First-principles data

C5H9N2O8Y (No. 20) by r2SCAN+rVV10 shifted to the HSE06 gap => refractive index in the long-wavelength limit 1.59, high-frequency dielectric constant ε∞ 2.52, n at 589 nm 1.60, zero-frequency electronic birefringence Δn(0) 0.060, optical birefringence at 589 nm 0.062, Abbe value 51
MgAs2Te4 (No. 166) by r2SCAN+rVV10 shifted to the HSE06 gap => refractive index in the long-wavelength limit 4.87, high-frequency dielectric constant ε∞ 23.7, n at 589 nm 5.79, zero-frequency electronic birefringence Δn(0) 0.469, optical birefringence at 589 nm 0.575, direct absorption edge (α = 1 μm⁻¹) 1.18 eV
Tl2RuOF5 (I4mm) by r2SCAN shifted to the HSE06 gap => refractive index in the long-wavelength limit 1.89, high-frequency dielectric constant ε∞ 3.57, n at 589 nm 1.96, zero-frequency electronic birefringence Δn(0) 0.102, optical birefringence at 589 nm 0.117, direct absorption edge (α = 1 μm⁻¹) 2.75 eV
Mo3Se2S4 (No. 156) by r2SCAN+rVV10 shifted to the HSE06 gap => refractive index in the long-wavelength limit 3.48, high-frequency dielectric constant ε∞ 12.1, n at 589 nm 4.38, zero-frequency electronic birefringence Δn(0) 0.817, optical birefringence at 589 nm 1.675, direct absorption edge (α = 1 μm⁻¹) 1.89 eV
α-LiIO3 by r2SCAN shifted to the HSE06 gap => refractive index in the long-wavelength limit 1.92, high-frequency dielectric constant ε∞ 3.69, n at 589 nm 1.96, zero-frequency electronic birefringence Δn(0) 0.208, optical birefringence at 589 nm 0.227, Abbe value 30 [observed: refractive index = 1.86 (single crystal), electronic permittivity = 3.61 (in the basal plane, measured optical dielectric tensor), size of the birefringence = 0.15 (α, single crystal, approximate, no - ne)]
C20H30Li2N2O12 (No. 2) by r2SCAN+rVV10 shifted to the HSE06 gap => refractive index in the long-wavelength limit 1.70, high-frequency dielectric constant ε∞ 2.90, n at 589 nm 1.76, zero-frequency electronic birefringence Δn(0) 0.186, optical birefringence at 589 nm 0.247, Abbe value 13
In2ZrSe3 (No. 11) by r2SCAN+rVV10 shifted to the HSE06 gap => refractive index in the long-wavelength limit 3.76, high-frequency dielectric constant ε∞ 14.2, n at 589 nm 4.20, zero-frequency electronic birefringence Δn(0) 0.189, optical birefringence at 589 nm 0.382, direct absorption edge (α = 1 μm⁻¹) 0.52 eV
Ba2Mn2Sb2O (No. 194) by r2SCAN+rVV10 shifted to the HSE06 gap => refractive index in the long-wavelength limit 3.04, high-frequency dielectric constant ε∞ 9.25, n at 589 nm 3.87, zero-frequency electronic birefringence Δn(0) 0.374, optical birefringence at 589 nm 1.334, direct absorption edge (α = 1 μm⁻¹) 1.64 eV
Pb2ZrTiO6 (No. 9) by r2SCAN shifted to the HSE06 gap => refractive index in the long-wavelength limit 2.36, high-frequency dielectric constant ε∞ 5.57, n at 589 nm 2.45, zero-frequency electronic birefringence Δn(0) 0.085, optical birefringence at 589 nm 0.101, Abbe value 21 [observed: PbZr0.5Ti0.5O3 (alloy, P4mm): refractive index = 2.54 (film, ellipsometry at 633 nm); PbZr0.5Ti0.5O3 (perovskite, P4mm): electronic permittivity = 5.64 (film, spectroscopic ellipsometry)]
Ba8Sr3CaW4O24 (No. 2) by r2SCAN shifted to the HSE06 gap => refractive index in the long-wavelength limit 2.03, high-frequency dielectric constant ε∞ 4.13, n at 589 nm 2.08, zero-frequency electronic birefringence Δn(0) 0.013, optical birefringence at 589 nm 0.013, Abbe value 28
Bi2CoO3(SO4) (No. 57) by r2SCAN+U+rVV10 shifted to the HSE06 gap => refractive index in the long-wavelength limit 2.02, high-frequency dielectric constant ε∞ 4.09, n at 589 nm 2.07, zero-frequency electronic birefringence Δn(0) 0.078, optical birefringence at 589 nm 0.088, Abbe value 30
Ni2CrTi3(PO4)6 (No. 146) by r2SCAN+U shifted to the HSE06 gap => refractive index in the long-wavelength limit 1.89, high-frequency dielectric constant ε∞ 3.58, n at 589 nm 1.78, zero-frequency electronic birefringence Δn(0) 0.206, optical birefringence at 589 nm 0.189, direct absorption edge (α = 1 μm⁻¹) 1.45 eV
CsSnSe3 (No. 2) by r2SCAN+rVV10 shifted to the HSE06 gap => refractive index in the long-wavelength limit 2.45, high-frequency dielectric constant ε∞ 6.00, n at 589 nm 2.76, zero-frequency electronic birefringence Δn(0) 0.386, optical birefringence at 589 nm 0.636, direct absorption edge (α = 1 μm⁻¹) 2.25 eV
Li5NpSe5 (No. 12) by r2SCAN shifted to the HSE06 gap => refractive index in the long-wavelength limit 2.81, high-frequency dielectric constant ε∞ 7.91, n at 589 nm 2.65, zero-frequency electronic birefringence Δn(0) 0.299, optical birefringence at 589 nm 0.071, direct absorption edge (α = 1 μm⁻¹) 0.98 eV
CsRe(H3PO4)(HPO4)2 (No. 2) by r2SCAN shifted to the HSE06 gap => refractive index in the long-wavelength limit 1.67, high-frequency dielectric constant ε∞ 2.78, n at 589 nm 1.69, zero-frequency electronic birefringence Δn(0) 0.186, optical birefringence at 589 nm 0.223, Abbe value 29
Cs2BaIn2Br6 (C2/m) by r2SCAN+rVV10 shifted to the HSE06 gap => refractive index in the long-wavelength limit 1.88, high-frequency dielectric constant ε∞ 3.53, n at 589 nm 1.98, zero-frequency electronic birefringence Δn(0) 0.177, optical birefringence at 589 nm 0.281, Abbe value 10